DFT results

Compound, Space group, System, experimental value, Functional, Remark, Result
magnesium lanthanum arsenide Mg2LaAs2, -, "(10-11) film, with a thickness of about 10 Å, orientation given in the ordered crystal's own axes", -, DFT-PBEsol, -, density of states within about 0.2 eV of the Fermi level 0.470 states/eV per atom
LiCl, P63/mmc, "neutral H interstitial, 48-atom cell", undoped LiCl (Fm-3m): band gap = 9.4 eV, DFT-PBEsol, -, calculated widest gap near the Fermi level 2.511 eV; calculated gap between filled and empty levels 1.697 eV
ordered PbSe0.5Te0.5(100) slab, No. 141, 6.3 Å thin film, -, BLYP, -, ionization potential 4.19 eV
Pt3Ni2Au, P4/mmm, "(110) surface, 3.9 Å film", -, DFT (LDA), -, work function 5.75 eV
CaSc4Pd5 intermetallic, No. 123, "(110) surface plane, 9.4 Å thin film", -, r²SCAN+D3(BJ)-ATM, -, surface energy 1.36 J/m²
rubidium sodium oxide RbNaO, No. 129, "(100) surface plane, 8.1 Å thin film", -, HLE17, -, ionization potential 2.49 eV
iridium bismuth phosphide IrBiP, No. 14, -, -, DFT-r2SCAN, -, lattice constant a 6.418 Å; lattice constant b 6.315 Å; lattice constant c 6.389 Å; density 12.00 g/cm³; mean distance to the nearest neighbour 2.453 Å; β of the conventional cell 112.5 °
rhodium nickel selenide RhNi3Se8, No. 164, "neutral Se monovacancy (V_Se) (next to 2 Ni and 1 Rh), 36-atom host supercell", -, HSE06+D3(BJ), -, density of states within about 0.4 eV of the Fermi level 0.230 states/eV per atom
sodium scandium indium chloride NaScIn2Cl6, No. 146, "Mg dopant on an In site (Mg_In) (site 2 of 2), 1 out of 8", -, HLE17, -, calculated widest gap near the Fermi level 2.704 eV; calculated gap between filled and empty levels 0.049 eV
half-Heusler TiPtGe, F-43m, "La substituting for Ti, 1 in 8", -, DFT-HSE06, "doubtful: the moment doesn't fit the electron count, so bands are partly filled on this k-mesh", calculated widest gap near the Fermi level 1.167 eV; calculated gap between filled and empty levels 0.000 eV; net spin moment of the cell 0.749 μB; largest spin moment on one atom 0.078 μB
barium rhodium germanide Ba2Rh5Ge4, No. 69, "neutral N in an interstitial position (N_i), 33-atom host supercell", -, DFT-PBEsol, -, density of states within about 0.4 eV of the Fermi level 0.381 states/eV per atom
Mg2HgHf3Ti3Ag3, No. 35, -, -, MACE-MPA-0 (machine-learned potential), -, bulk modulus 81 GPa
Hf2SnS6, -, "neutral S vacancy in a sheet, 36-atom cell, from the pure elements", -, r²SCAN+D3(BJ)-ATM, doubtful: it includes the strain energy of another functional's geometry, defect formation energy 1.93 eV
ordered Cd0.5Zn0.5S(100) slab, No. 33, 10.2 Å thin film, -, Stillinger-Weber (force field), -, surface energy 0.90 J/m²
lanthanum cobalt aluminum silicide La3CoAl3Si2, -, "(10-10) film, thickness ≈ 12 Å, indices referred to the ordered cell, Lu substituted for the outermost La", -, rMS-RPBEl, -, density of states within about 0.2 eV of the Fermi level 0.503 states/eV per atom
ordered Si0.5Ge0.1875Sn0.3125, No. 1, "B dopant on a Si site (B_Si) (site 5 of 8), 1 out of 16", -, PET-OMat-S (machine-learned potential), -, substitution energy 0.63 eV
Na4MgSi2Se6, No. 5, "P dopant on a Si site (P_Si), 1 out of 4", "undoped Na4MgSi2Se6 (monoclinic, C2): band gap = 2.85 eV", DFT-PBEsol, -, calculated widest gap near the Fermi level 1.485 eV; calculated gap between filled and empty levels 0.000 eV
cadmium aluminum telluride CdAl2Te4, No. 111, "neutral Al monovacancy (V_Al), 28-site supercell, all Δμ = 0 relative to the elemental phases", -, DFT-r2SCAN, -, defect formation energy 3.00 eV
Al2AsN, No. 8, -, -, DFT-r2SCAN, -, energy of formation -0.92 eV per atom
Pt2Co5Al7, P2/m, -, -, DFT-PBEsol, -, density of states within about 0.4 eV of the Fermi level 0.461 states/eV per atom; spin polarisation near the Fermi level 20.63 %; largest spin moment on one atom 0.611 μB
LiEuO2, Pnma, "(100) surface, 11.3 Å film", -, DFT-HSE06, -, net moment 1.50 μB per atom
RuCo2PtAl4, R-3m, "(11-20) surface, 8.3 Å film", -, MACE-MPA-0 (machine-learned potential), -, surface energy 1.78 J/m²
Ca2MgRh2, P4/mbm, "(100) surface, 6.9 Å film", -, DFT-r2SCAN, -, surface energy 1.13 J/m²
Zr2NiZn3, -, "(10-10) film, about 9 Å thick (on the ordered crystal's own axes)", -, HSE12, doubtful, work function 3.56 eV